tetragonal InPt6Cr (P4/mmm, No. 123), Cu on the Cr site (CuCr), 1 in 4; BEEF-vdW (remark: doubtful); total spin moment m_s of the cell 7.14 Bohr magnetons
cubic Ru7Zr4Si6 (Im-3m, No. 229), Ti on the Zr site (TiZr), 1 in 8; DFT (PBEsol); electronic density of states near the Fermi level (within about 0.4 eV) 0.664 states/eV per atom
GaAl3Sb2As2 (Amm2); HSE06 hybrid DFT (remark: doubtful); m_e* 0.12 m₀
chalcopyrite SnZnAs2, Sc on the Zn site (ScZn), 25% Sc; r2SCAN meta-GGA; calculated max. energy gap near E_F 0.492 eV; calculated highest occupied to lowest unoccupied eigenvalue gap 0.000 eV; vs measured: undoped SnZnAs2 (I-42d): band gap 0.7 eV (polycrystal, thermal gap from Arrhenius slope of high-temperature conductivity)
tetragonal Sc2AsSb (P4/mmm, No. 123); DFT (PBEsol); electronic density of states near the Fermi level (within about 0.4 eV) 0.173 states/eV per atom
tetragonal In2CuAu9 (P4/mmm, No. 123), neutral vacancy on the In sublattice (VIn), 24-atom cell, from the pure elements; r2SCAN meta-GGA; E_form 0.70 eV
HgZn3Se4 (P3m1), Ga substituting for Hg, 1 in 4; r2SCAN meta-GGA; calculated max. energy gap near E_F 0.898 eV; calculated highest occupied to lowest unoccupied eigenvalue gap 0.000 eV
Nb5Se2 (I4/mmm); rVV10; V/N 19.6 A^3/atom
Ca2Ni (Pnma); HSE06 hybrid DFT (remark: doubtful: it includes the strain energy of another functional's geometry); formation energy per atom -0.08 eV atom⁻¹
tetragonal Pt3Fe (P4/mmm, No. 123), Zn on the Fe site (ZnFe), 1 in 8; DFT (PBEsol); unit-cell parameter a 3.868 Å; cell parameter along the c axis 3.834 Å; mean distance between the dopant and its 12 nearest neighbours 2.741 Å; change in average atomic volume 0.114 %
tetragonal CoMg4 (I4/m, No. 87); r2SCAN+rVV10; electronic density of states near the Fermi level (within about 0.4 eV) 0.424 states/eV per atom
C15 Co2Zr, Y on the Zr site (YZr), 1 in 8; optB88-vdW; electronic density of states near the Fermi level (within about 0.4 eV) 1.245 states/eV per atom
BaNiO2 (Cmcm), (100) surface, 11.3 Å film; DFT (PBEsol) (remark: doubtful: the gap is so narrow that the bands may be crossed or inverted); calculated E_g 0.03 eV
Na2UO3 (C2/m), (010) surface, 5.1 Å film; HSE06 hybrid DFT; ionization potential (IP) 2.63 eV
L12 Fe3Ge, Zr on the Fe site (ZrFe), 16.7% Zr; PBEsol+DMFT; largest screened d-shell local moment in the paramagnetic phase 2.339 Bohr magnetons; largest instantaneous d-shell magnetic moment 2.611 Bohr magnetons
V5Mo4Rh (P4/mmm), (110) surface, 6.4 Å film; DFT (PBEsol); specific surface energy 2.97 J/m²
monoclinic SnCa2GeSe4 (P2/m, No. 10), neutral vacancy on the Se sublattice (VSe) (next to 3 Ca, 1 Ge and 2 Sn), 32-atom cell, from the pure elements; PET-OMat-S (machine-learned potential); E_form 2.82 eV
cubic LaK2O6I (Fm-3m, No. 225), neutral vacancy on the O sublattice (VO), 40-atom cell; HSE06 hybrid DFT; calculated max. energy gap near E_F 2.974 eV; calculated highest occupied to lowest unoccupied eigenvalue gap 2.974 eV
rocksalt InAs (Fm-3m, No. 225), Sb on the In site (SbIn), 1 in 27; DFT (PBEsol) (remark: doubtful); electronic density of states near the Fermi level (within about 0.4 eV) 0.430 states/eV per atom
hexagonal Au3La (P6_3/mmc, No. 194); r2SCAN+SOC; formation energy per atom -0.73 eV atom⁻¹
Mg2ScVO6 (R3), neutral Sc vacancy, 40-atom cell; MS-B86bl; total spin moment m_s of the cell 2.999 Bohr magnetons; largest single-site spin moment (m_max) 0.584 Bohr magnetons
TlCuSe (P4/nmm), sheet, 1 layer; MS0 (remark: doubtful: it includes the strain energy of another functional's geometry); formation energy per atom -0.15 eV atom⁻¹
VIr2Zn (P4/mmm), (110) surface, 9.9 Å film; HSE06 hybrid DFT; electronic density of states near the Fermi level (within about 0.2 eV) 0.483 states/eV per atom
Hf4Pt4Zn3Cd (P-1); PET-OMat-S (machine-learned potential); bulk modulus B_0 152 GPa
rhombohedral Al5Ga2P4As3 (R3m, No. 160), Se on the P site (SeP) (site 3 of 4), 1 in 16; SG4; substitution energy 0.43 eV
(110) tetragonal Al4Ru5Ti surface (P4/mmm, No. 123), 4.2 Å film; DFT (PBEsol); specific surface energy 2.66 J/m²
A15 PtNb3 (Pm-3n, No. 223), Cr on the Pt site (CrPt), 1 in 8; HSE06 hybrid DFT; electronic density of states near the Fermi level (within about 0.4 eV) 0.728 states/eV per atom
monoclinic Pt3Co8 (C2/m, No. 12); PET-OMat-S (machine-learned potential); V/N 12.3 A^3/atom
L12 Rh3V, Zr on the vanadium site (Zr_{V}), 1 in 8; DFT (PBEsol); substitution energy -1.09 eV
(111) cubic Rh3Ti surface (Pm-3m, No. 221), 13.2 Å film; HSEsol (remark: doubtful: it includes the strain energy of another functional's geometry); specific surface energy 2.56 J/m²
hexagonal Ga3NiY3Si2 (P-62m, No. 189); MS-B86bl (remark: doubtful: it includes the strain energy of another functional's geometry); formation energy per atom -0.71 eV atom⁻¹
Ge2SnF8, neutral Sn-on-Ge antisite in a sheet, 33-atom cell; r2SCAN meta-GGA; calculated max. energy gap near E_F 4.099 eV; calculated highest occupied to lowest unoccupied eigenvalue gap 4.099 eV